With r²SCAN, we obtain for Hf2O (space group Pnnm) a volume of 15.2 Å³/atom.
With HSE, we obtain for ZnBeSi2N4 (space group Pc) a net moment of 0.00 μB/atom.
With G0W0 with spin-orbit coupling, we obtain for ordered Mg0.4Cd0.6Te0.2S0.8 (space group I-4m2) a theoretical band gap of 2.14 eV.
Calculations on La5Sb3 (space group P63/mcm) with r²SCAN yield a volume of 33.2 Å³/atom.
With r²SCAN+rVV10, we obtain for ilmenite CdTiO3(0001) (space group R-3) a surface energy of 1.05 J/m2.
With r²SCAN, we obtain for BaGa4O7 (space group C2/c) (temperature: 300) a lattice thermal conductivity along c at 300 K by the Boltzmann equation in r2SCAN of 6.18 W/(m K).
Calculations on LiSr3RuO6 (space group R-3c) with r²SCAN yield a bulk modulus of 106 GPa.
With r²SCAN, we obtain for SrZrSi2O7(0 1 1) (space group P21/c) a surface energy of 1.15 J/m2.
Calculations on YSc(BO3)2 (space group R-3) with HSE yield a lattice thermal conductivity along a at 300 K by the Boltzmann equation in HSE06 of 10.14 W/(m K), a lattice thermal conductivity along b at 300 K by the Boltzmann equation in HSE06 of 10.14 W/(m K), a lattice thermal conductivity along c at 300 K by the Boltzmann equation in HSE06 of 8.47 W/(m K), a free path beyond which half of the heat is carried at 300 K by the Boltzmann equation in HSE06 of 37.9 nm, a mean lattice thermal conductivity with one isotope of each element at 300 K by the Boltzmann equation in HSE06 of 9.71 W/(m K) and a share of the heat-carrying phonons' scattering that is by four-phonon collisions at 300 K by the Boltzmann equation in HSE06 of 4.4 %.
With r²SCAN0, we obtain for Bi2Al4O9 (space group Pbam) a net moment of 0.00 μB/atom.
With r²SCAN, we obtain for YVO4 (space group I41/amd) a highest vibration at Γ, without the longitudinal shift of 914 cm⁻¹, a strongest Raman line between 700 and 1400 cm⁻¹ of 914 cm⁻¹, a scattering efficiency of the strongest Raman line between 700 and 1400 cm⁻¹ of 329.6 10⁻⁹ per cm and steradian, a share of the strongest Raman line between 700 and 1400 cm⁻¹ in the spectrum's area of 31 % and a scattering efficiency of all the Raman lines between 700 and 1400 cm⁻¹, longitudinal ones aside of 534.8 10⁻⁹ per cm and steradian. As measured, YVO4 (I41/amd) has a highest zone-centre phonon of 891.1 cm⁻¹ (Raman).
Calculations on ZrW7 (space group P4/mmm) with anisotropic Eliashberg theory in r²SCAN yield a superconducting temperature by anisotropic Eliashberg theory in r2SCAN of 0.0 K.
With Boltzmann equation in r²SCAN, we obtain for ilmenite-type MgSnO3 (space group R-3) a ratio of the best direction's lattice thermal conductivity to the worst's at 300 K by the Boltzmann equation in r2SCAN of 1.07, a lattice thermal conductivity in its worst direction at 300 K by the Boltzmann equation in r2SCAN of 13.05 W/(m K), a mean width of the phonons, as a share of their frequency, in r2SCAN at 300 K of 1.2 % and a mean lattice thermal conductivity at 300 K by the Boltzmann equation in r2SCAN of 13.68 W/(m K). Experimentally, MgSnO3 (phase not stated) has a thermal conductivity of 0.0808 W/(cm K), or 8.08 W/(m K) (321.7 K, bulk density 5.18 g/cm3, water absorption 0.26%).
With harmonic phonons in HSE06 (with PBEsol+U's Born charges), we obtain for Sr2MnTaO6 (space group C2/m) a mean phonon frequency by HSE06 of 319 cm⁻¹, a zero-point energy by HSE06 of 59.2 meV per atom, a lowest phonon among the waves that double the cell (negative if imaginary) by HSE06 of 42 cm⁻¹, a top of the phonon spectrum by HSE06 of 855 cm⁻¹, a root-mean-square displacement of O along one axis at 0 K by HSE06 of 0.0592 Å and a mean force constant of O by HSE06 of 196 N/m.
With r²SCAN+U, we obtain for YMo16O44 (space group P1) a bulk modulus of 35 GPa.
Calculations on Cs2TlRuF6 (space group Fm-3m) with HSE yield a theoretical least direct gap of 2.70 eV.
Calculations on the (111) surface of Rb2TiTeS2 (space group Cmcm) with r²SCAN+rVV10 yield an ionization energy of 4.40 eV.
Calculations on HfTaC2 (space group R-3m) with r²SCAN, from the optical spectrum yield a plasma energy of the free electrons of 6.44 eV.
Calculations on A-type La2O3 with r²SCAN yield a net moment of 0.00 μB/atom.
Calculations on SmZnPO(0001) (space group R-3m) with r²SCAN yield a surface energy of 0.52 J/m2.
Calculations on ZrS5 (space group Cmcm) with rev-vdW-DF2 yield a volume of 22.2 Å³/atom.
With r²SCAN, we obtain for Ba3TaNb4O15 (space group P4/mbm) a shear modulus of 100 GPa and a Young's modulus of 251 GPa.
Calculations on CaGa2Se4 (space group I-4) with r²SCAN+rVV10 yield a net moment of 0.00 μB/atom.
With GGA-PBEsol, we obtain for hexagonal WSi2 (space group P6222) a bulk modulus of 236 GPa. Experiment gives WSi2 (I4/mmm) a bulk modulus of 222 GPa.